Calculated properties

The (111) face of Ag (7.2 Å film) was studied in PBE+D3(BJ), where its work function equals 4.59 eV. Experimentally, the (111) surface of Ag (Fm-3m) has a work function of 4.46 eV ((111) face).